AgScO2 (space group P63/mmc, no. 194), -0.5% biaxial strain parallel to (0001)
functional: r2SCAN
cell volume per atom: 13.8 Å³ per atom

PbP2Te4 (space group R-3m, no. 166)
functional: r²SCAN+rVV10
cell volume per atom: 28.0 Å³ per atom

MgAgAs-type NiLuSb, under an applied pressure of 4 GPa
functional: optB86b-vdW
cell volume per atom: 19.4 Å³ per atom
measured: NiLuSb (F-43m) at ambient pressure: volume = 20.04 Å³/atom (diffraction)

ScBr2I (space group P63/mmc, no. 194)
functional: PBEsol
cell volume per atom: 30.8 Å³ per atom

AlSc3Si2 (space group Immm, no. 71)
functional: r2SCAN
cell volume per atom: 18.8 Å³ per atom

In2Bi2Se5 (space group P-3m1)
functional: r²SCAN+D4
cell volume per atom: 27.3 Å³ per atom

Na2TlInF6 (space group R3)
functional: PBEsol
cell volume per atom: 16.2 Å³ per atom

GaSb (space group P42/mnm, no. 136)
functional: MACE-MPA-0 (machine-learned potential)
cell volume per atom: 31.7 Å³ per atom